Simulation summary

| Compound | Symmetry | System | Method | Remark | Result | measured |
|---|---|---|---|---|---|---|
| AuAsSSe | R3m, no. 160 | at 3 GPa | SevenNet-0 (machine-learned potential) | - | mean atomic volume 23 Å³/atom | - |
| Nb3Al3C5 | P63/mmc, no. 194 | on the lattice of Hf3Al3C5 | GGA-PBEsol | - | average DOS within approximately ±0.4 eV of the Fermi level 0.331 states/eV per atom | - |
| cinnabar-type cadmium telluride | - | on the lattice of HgTe | MACE-MPA-0+D3(BJ) (machine-learned potential) | - | bulk modulus K 48 GPa | unstrained CdTe (zincblende, F-43m): bulk modulus = 42 GPa |
| CuO (cupric oxide) | P42/mmc, no. 131 | -1% uniaxial strain along [100] | GGA-PBE | - | mean atomic volume 11 Å³/atom | unstrained CuO (C2/c): volume = 10.11 Å³/atom (diffraction) |
| MoRu2Al | Fm-3m | - | PET-OMat-S (machine-learned potential) | - | v_L (polycrystal) 5.936 km s⁻¹; transverse wave speed c_T in a polycrystalline solid 2.767 km s⁻¹; Debye temperature from elastic constants 382.6 K | - |
| Cu3AuBr4 | I4/mmm, no. 139 | - | PET-OMAD-S (machine-learned potential) | - | E_form -0.1 eV/atom | - |
| layered lithium cobalt oxide | - | +4.5% uniaxial strain along [0001] | revPBE | - | strain-induced change in total energy 9.566 meV per atom; stress along the uniaxial loading direction (positive for tension) 8.318 GPa | - |
| La2FeAlO6 | Fm-3m, no. 225 | at 2.5 GPa | r²SCAN | - | maximum spin magnetic moment on a single atom 3.896 μB | - |
| L12 Au3Pd | - | - | GGA-PBEsol | - | average electron speed at the Fermi level 8.200 10⁵ m/s; G_VRH 28.54 GPa; modulus of elasticity (Hill average) 81.31 GPa; stiffness matrix element C11 200.4 GPa; stiffness matrix element C12 168.3 GPa; stiffness matrix element C44 41.95 GPa | - |
| Ruddlesden–Popper KLaTiO4 | - | - | GGA-PBEsol | - | mean atomic volume 14 Å³/atom | volume = 14.20 Å³/atom (298 K, diffraction) |
| alpha-selenium monobromide | - | -0.8% biaxial strain in the (010) plane | rev-vdW-DF2 | - | lattice constant a 15.04 Å; cell length b 6.404 Å; unit cell dimension c 4.686 Å; density 4.676 g/cm³; average nearest-neighbor distance 2.405 Å; minimum first-shell distance around Br 2.468 Å | SeBr (Aea2): a = 14.069, b = 6.744, c = 5.309 Å (diffraction, on the paper's own axes) |
| PtNi3GeSi3 | Pm | +1.2% biaxial strain in the (010) plane | PET-OMat-S (machine-learned potential) | - | mean atomic volume 13 Å³/atom | - |
| ZnNiB | Pmn21 | - | r²SCAN | doubtful: it includes the strain energy of another functional's geometry | E_form 0.0 eV/atom | - |
| SnGe2Si3N8 | Pm, no. 6 | - | r²SCAN | - | static k value 10 | - |
| Cs2HgS2O6 | R-3m, no. 166 | - | BLYP | - | mean atomic volume 19 Å³/atom | - |
| PbBi2Te4 | I-4m2, no. 119 | - | PBEsol+SOC | - | mean atomic volume 35 Å³/atom | - |